First-principles data

TaWRh6 (space group P4/mmm)
functional: r2SCAN
volume: 14.3 Å³ per atom

cubic NbO2 (niobium(IV) oxide) (space group Fm-3m), P = 6 GPa
functional: PET-OMat-S (machine-learned potential)
volume: 10.5 Å³ per atom
observed: NbO2 (I41/a) at ambient pressure: volume = 11.72 Å³/atom (diffraction)

GaP (gallium monophosphide), -1% isotropic strain within the (001) plane
functional: PBEsol+D3(BJ)
volume: 19.9 Å³ per atom
observed: unstrained GaP (F-43m): volume = 20.24 Å³/atom (diffraction)

hexagonal SnSb (tin antimonide) (space group P-6m2)
functional: MACE-MPA-0 (machine-learned potential)
volume: 27.4 Å³ per atom
observed: SnSb (Fm-3m): volume = 28.79 Å³/atom (diffraction)

tetragonal CoCuInAl (space group P4mm)
functional: PET-OMat-S (machine-learned potential)
volume: 14.3 Å³ per atom

orthorhombic Ag3AuCu2Sn2 (space group Amm2)
functional: LAK
volume: 19.0 Å³ per atom

monoclinic Mn3Fe4Co (space group C2/m)
functional: PBEsol
volume: 10.8 Å³ per atom

trigonal Pb3S2Se (space group P-3m1)
functional: PET-MAD-S 1.6 (machine-learned potential)
volume: 27.7 Å³ per atom

W2NbSi6 (space group C2/m)
functional: PBE
volume: 14.0 Å³ per atom

trigonal Si2CGe (space group P3m1)
functional: LAK
volume: 15.7 Å³ per atom

rhombohedral GeSi6C7 (space group R3m)
functional: PBE
volume: 10.7 Å³ per atom

monoclinic Li2GaAlO4 (space group C2/m), +2% isotropic strain within the (001) plane
functional: PBE
volume: 9.0 Å³ per atom